Computed values

Within GGA-PBEsol, CrAg7 (space group I4/mmm) (remark: not the ground state) is found to have a magnetic moment of 0.00 μ_B/atom. Within r2SCAN+SOC, ErPtSb (space group P42/mmc, tetragonal) is found to have a magnetic moment of 0.92 μ_B/atom. FeF3 (space group Pm-3m) (spins up-down-up-down) was studied in HSE, where its magnetic moment equals 0.00 μ_B/atom. Within GGA-PBE, Zr2Mn3Ga (space group P63/mmc, hexagonal) is found to have a magnetic moment of 0.00 μ_B/atom. Within GGA-PBEsol, TiFe3Al2 (space group P4/mmm, tetragonal) is found to have a magnetic moment of 0.22 μ_B/atom. Mn2Ir2Co2GaSi (space group P-4m2, tetragonal) (+0.75% biaxial strain in the (001) plane) was studied in r²SCAN, where its magnetic moment equals 1.14 μ_B/atom. Co3CuInBi (space group P3m1, trigonal) was studied in r²SCAN, where its magnetic moment equals 0.59 μ_B/atom. NbCo6Ti5 (space group Cmmm, orthorhombic) (at 4 GPa) was studied in r²SCAN, where its magnetic moment equals 0.54 μ_B/atom. Ti2Cr6C4AsP3 (space group Cm, monoclinic) was studied in GGA-PBEsol, where its magnetic moment equals 0.17 μ_B/atom. Within PBEsol+U+SOC, CeY2In3 (space group P4/mmm) is found to have a magnetic moment of 0.13 μ_B/atom. Measurements on unstrained Co0.25Pt0.75 (Pm-3m) find a saturation moment per atom of 0.7 μB. Within GGA-PBEsol, L12-ordered CoPt3 (-0.5% uniaxial strain along [001]) is found to have a magnetic moment of 0.71 μ_B/atom. BaMn2F6 (space group P-31m, trigonal) (spins up-up-down) was studied in PBEsol+U, where its magnetic moment equals 0.37 μ_B/atom. Within HSE, Co3Si (space group Pm-3m, cubic) is found to have a magnetic moment of 1.28 μ_B/atom. Within PBEsol+SOC, CeAs5 (space group P21/m, monoclinic) is found to have a magnetic moment of 0.06 μ_B/atom. Within GGA-PBEsol, TaRhCoCd (space group I-4m2, tetragonal) (on the lattice of TaRhCoZn) is found to have a magnetic moment of 0.00 μ_B/atom. Within rSCAN, CoPtPdNi5 (space group P4/mmm, tetragonal) is found to have a magnetic moment of 0.76 μ_B/atom. BaLuCuFeO5 (space group P4mm, tetragonal) (+0.75% uniaxial strain along [110]) was studied in HSE (remark: not the ground state), where its magnetic moment equals 0.56 μ_B/atom. Within GGA-PBEsol, AgNi2IO6 (space group R3, rhombohedral) (+1% biaxial strain in the (0001) plane) (remark: not the ground state) is found to have a magnetic moment of 0.40 μ_B/atom. MnCr2Co3 (space group C2/m, monoclinic) (on the lattice of MnPt2Co3) was studied in r2SCAN+rVV10, where its magnetic moment equals 2.57 μ_B/atom. Mn3FeB3 (space group Cmcm, orthorhombic) was studied in GGA-PBE, where its magnetic moment equals 0.91 μ_B/atom. Within GGA-PBEsol, Co3Ni3Cu2 (space group Pmn21, orthorhombic) is found to have a magnetic moment of 0.82 μ_B/atom. Ba2MnO3 (space group P-3m1, trigonal) (at 8 GPa) was studied in HSE, where its magnetic moment equals 0.83 μ_B/atom. Within SOGGA11, Co2NiCu3Sn2 (space group Pm, monoclinic) (+1% uniaxial strain along [001], other dimensions held) is found to have a magnetic moment of 0.20 μ_B/atom. Sr2Fe2O5 (space group Pbcm, orthorhombic) (+1.6% uniaxial strain along [010]) was studied in GGA-PBEsol, where its magnetic moment equals 0.91 μ_B/atom.